Within r²SCAN, La5Mg2N6 (P63/mmc) is found to have a formation energy of -1.33 eV per atom. Within r2SCAN+rVV10, Na9CoSi6O18 (R-3) is found to have a formation energy of -2.52 eV per atom. LiPdAg6 (Fm-3m) was studied in r²SCAN, where its formation energy equals -0.10 eV per atom. Within r2SCAN+rVV10, KNaCaHgBiP (Pmc21) is found to have a formation energy of -0.63 eV per atom. Within r²SCAN, TlTe2O6 (C2/m) is found to have a formation energy of -1.04 eV per atom. Within r²SCAN, ZnMnO3 (R3c) is found to have a formation energy of -1.81 eV per atom. Within r²SCAN, Mn2GeAs3 (Imm2) is found to have a formation energy of -0.17 eV per atom. NiCr4Te4 (P-43m) was studied in r²SCAN, where its formation energy equals -0.26 eV per atom. Within r²SCAN, NaCa2Ga2N2F (I4/mmm) is found to have a formation energy of -1.34 eV per atom. LaZnSi3 (I4mm) was studied in PBEsol, where its formation energy equals -0.36 eV per atom. Within r²SCAN, LiGa4GeO8 (F-43m) is found to have a formation energy of -1.91 eV per atom. Y2Ti2O7 (P-1) was studied in r²SCAN, where its formation energy equals -3.66 eV per atom. In the lab, Y2Ti2O7 (Fd-3m) shows a formation enthalpy of -3870 kJ/mol (powder, 298.15 K, oxide melt solution calorimetry). Within r²SCAN, SrThOs4Si4 (P4/mmm) is found to have a formation energy of -0.68 eV per atom. TaSe3 (P21/m) (no spin) was studied in optB86b-vdW, where its formation energy equals -0.64 eV per atom. CrTc4Si3 (I4/mcm) was studied in r²SCAN, where its formation energy equals -0.44 eV per atom. La2CuThO6 (P4/mmm) was studied in r²SCAN, where its formation energy equals -3.27 eV per atom.